r2SCAN meta-GGA run on Ag4MgZn4 (I4/mmm) finished: ωp = 8.5 eV, root-mean-square Fermi velocity = 1.33 ×10⁶ m/s, DOS at EF summed over both spin channels = 0.25 per eV per atom, electron-phonon interaction constant λel-ph = 0.38, transport EPC parameter = 0.37, median phonon energy weighted by α_tr²F(ω)/ω = 10 meV
r2SCAN meta-GGA run on HfTe4 (P4/mcc) finished: ωp = 1.7 eV, root-mean-square Fermi velocity = 0.55 ×10⁶ m/s, DOS at EF summed over both spin channels = 0.12 per eV per atom, electron-phonon interaction constant λel-ph = 0.17, transport EPC parameter = 0.19, median phonon energy weighted by α_tr²F(ω)/ω = 8.6 meV
r2SCAN meta-GGA run on ZrTi2N (Cmmm) finished: ħω_p,a = 2.7 eV, Drude plasma frequency along b = 3.6 eV, Drude plasma energy ħω_p in the c direction = 4.1 eV
PBEsol with spin–orbit coupling run on A15 Mo3Sn (Pm-3n) finished: ωp = 5.2 eV, root-mean-square Fermi velocity = 0.53 ×10⁶ m/s, DOS at EF summed over both spin channels = 0.58 per eV per atom, electron-phonon interaction constant λel-ph = 0.44, transport EPC parameter = 0.43, median phonon energy weighted by α_tr²F(ω)/ω = 22 meV
PBEsol with spin–orbit coupling run on YSn2 (Cmcm) finished: ωp = 4.9 eV, root-mean-square Fermi velocity = 0.72 ×10⁶ m/s, DOS at EF summed over both spin channels = 0.45 per eV per atom, electron-phonon interaction constant λel-ph = 0.41, transport EPC parameter = 0.43, median phonon energy weighted by α_tr²F(ω)/ω = 13 meV
r2SCAN meta-GGA run on CuGeZr (Pnma) finished: ωp = 3.1 eV, root-mean-square Fermi velocity = 0.39 ×10⁶ m/s, DOS at EF summed over both spin channels = 0.40 per eV per atom, electron-phonon interaction constant λel-ph = 0.28, transport EPC parameter = 0.30, median phonon energy weighted by α_tr²F(ω)/ω = 18 meV
r2SCAN meta-GGA run on N3ScTi2 (Immm) finished: ħω_p,a = 6.3 eV, Drude plasma frequency along b = 6.6 eV, Drude plasma energy ħω_p in the c direction = 5.3 eV
r2SCAN meta-GGA run on NiSc (Pm-3m) finished: ωp = 6.6 eV, root-mean-square Fermi velocity = 0.63 ×10⁶ m/s, logarithmic average phonon frequency ω_log = 15 meV, λ-weighted rms phonon frequency √⟨ω²⟩ = 18 meV, electron-phonon coupling constant λ times mean square phonon energy = 90 meV², median phonon energy weighted by α²F(ω)/ω = 14 meV
PBEsol with spin–orbit coupling run on L12 LaPb3 (Pm-3m) finished: ωp = 5.0 eV, root-mean-square Fermi velocity = 0.59 ×10⁶ m/s, logarithmic average phonon frequency ω_log = 7.3 meV, λ-weighted rms phonon frequency √⟨ω²⟩ = 8.3 meV, electron-phonon coupling constant λ times mean square phonon energy = 57 meV², median phonon energy weighted by α²F(ω)/ω = 7.5 meV
r2SCAN meta-GGA run on B3V (C2/m) finished: ωp = 3.1 eV, root-mean-square Fermi velocity = 0.38 ×10⁶ m/s, DOS at EF summed over both spin channels = 0.19 per eV per atom, electron-phonon interaction constant λel-ph = 0.21, transport EPC parameter = 0.22, median phonon energy weighted by α_tr²F(ω)/ω = 54 meV
PBEsol with spin–orbit coupling run on HfRuSb (F-43m) finished: ωp = 4.0 eV, root-mean-square Fermi velocity = 0.33 ×10⁶ m/s, logarithmic average phonon frequency ω_log = 14 meV, λ-weighted rms phonon frequency √⟨ω²⟩ = 16 meV, electron-phonon coupling constant λ times mean square phonon energy = 170 meV², median phonon energy weighted by α²F(ω)/ω = 16 meV
r2SCAN meta-GGA run on AsCuSiZr (P4/nmm) finished: ωp = 3.3 eV, root-mean-square Fermi velocity = 0.68 ×10⁶ m/s, DOS at EF summed over both spin channels = 0.15 per eV per atom, electron-phonon interaction constant λel-ph = 0.18, transport EPC parameter = 0.18, median phonon energy weighted by α_tr²F(ω)/ω = 29 meV
r2SCAN meta-GGA run on In2LaPd4 (I4/mmm) finished: ωp = 5.2 eV, root-mean-square Fermi velocity = 0.68 ×10⁶ m/s, DOS at EF summed over both spin channels = 0.44 per eV per atom, electron-phonon interaction constant λel-ph = 0.38, transport EPC parameter = 0.39, median phonon energy weighted by α_tr²F(ω)/ω = 9.4 meV
r2SCAN meta-GGA run on alpha-NbPd3 finished: ħω_p,a = 4.9 eV, Drude plasma energy ħω_p in the c direction = 3.6 eV
r2SCAN meta-GGA run on Sb3SiZr5 (P6_3/mcm) finished: ωp = 2.6 eV, root-mean-square Fermi velocity = 0.35 ×10⁶ m/s, logarithmic average phonon frequency ω_log = 17 meV, λ-weighted rms phonon frequency √⟨ω²⟩ = 20 meV, electron-phonon coupling constant λ times mean square phonon energy = 140 meV², median phonon energy weighted by α²F(ω)/ω = 17 meV
r2SCAN meta-GGA run on AlPPt5 (P4/mmm) finished: ωp = 3.0 eV, root-mean-square Fermi velocity = 0.65 ×10⁶ m/s, DOS at EF summed over both spin channels = 0.13 per eV per atom, electron-phonon interaction constant λel-ph = 0.15, transport EPC parameter = 0.17, median phonon energy weighted by α_tr²F(ω)/ω = 8.0 meV
r2SCAN meta-GGA run on hexagonal niobium disilicide finished: ωp = 3.5 eV, root-mean-square Fermi velocity = 0.45 ×10⁶ m/s, DOS at EF summed over both spin channels = 0.33 per eV per atom, electron-phonon interaction constant λel-ph = 0.36, transport EPC parameter = 0.34, median phonon energy weighted by α_tr²F(ω)/ω = 28 meV; vs expt.: plasma energy 2.3 eV (Drude fit to optical constants)
r2SCAN meta-GGA run on SrPt5 (P6/mmm) finished: ωp = 4.8 eV, root-mean-square Fermi velocity = 0.57 ×10⁶ m/s, DOS at EF summed over both spin channels = 0.51 per eV per atom, electron-phonon interaction constant λel-ph = 0.33, transport EPC parameter = 0.36, median phonon energy weighted by α_tr²F(ω)/ω = 9.9 meV
r2SCAN meta-GGA run on C15 LaMg2 finished: ωp = 3.4 eV, root-mean-square Fermi velocity = 0.42 ×10⁶ m/s, DOS at EF summed over both spin channels = 0.73 per eV per atom, electron-phonon interaction constant λel-ph = 0.55, transport EPC parameter = 0.53, median phonon energy weighted by α_tr²F(ω)/ω = 7.3 meV
r2SCAN meta-GGA run on ErMgSn (I4/mmm) finished: ωp = 3.2 eV, root-mean-square Fermi velocity = 0.54 ×10⁶ m/s, DOS at EF summed over both spin channels = 0.34 per eV per atom, electron-phonon interaction constant λel-ph = 0.21, transport EPC parameter = 0.22, median phonon energy weighted by α_tr²F(ω)/ω = 15 meV
r2SCAN meta-GGA run on cubic Laves phase Al2Lu (Fd-3m) finished: ωp = 4.3 eV, root-mean-square Fermi velocity = 0.50 ×10⁶ m/s, logarithmic average phonon frequency ω_log = 20 meV, λ-weighted rms phonon frequency √⟨ω²⟩ = 25 meV, electron-phonon coupling constant λ times mean square phonon energy = 220 meV², median phonon energy weighted by α²F(ω)/ω = 22 meV
r2SCAN meta-GGA run on Pd2Si (Pnma) finished: ωp = 4.3 eV, root-mean-square Fermi velocity = 0.73 ×10⁶ m/s, logarithmic average phonon frequency ω_log = 12 meV, λ-weighted rms phonon frequency √⟨ω²⟩ = 19 meV, electron-phonon coupling constant λ times mean square phonon energy = 110 meV², median phonon energy weighted by α²F(ω)/ω = 11 meV; vs expt.: Pd2Si (P-62m): plasma energy 2.8 eV (Drude fit to optical constants)
r2SCAN meta-GGA run on β-nickel diarsenide finished: ωp = 4.1 eV, root-mean-square Fermi velocity = 0.50 ×10⁶ m/s, DOS at EF summed over both spin channels = 0.43 per eV per atom, electron-phonon interaction constant λel-ph = 0.23, transport EPC parameter = 0.28, median phonon energy weighted by α_tr²F(ω)/ω = 20 meV
r2SCAN meta-GGA run on Ca2In2NSr2 (I4_1/amd) finished: ωp = 2.3 eV, root-mean-square Fermi velocity = 0.45 ×10⁶ m/s, logarithmic average phonon frequency ω_log = 10 meV, λ-weighted rms phonon frequency √⟨ω²⟩ = 14 meV, electron-phonon coupling constant λ times mean square phonon energy = 51 meV², median phonon energy weighted by α²F(ω)/ω = 9.4 meV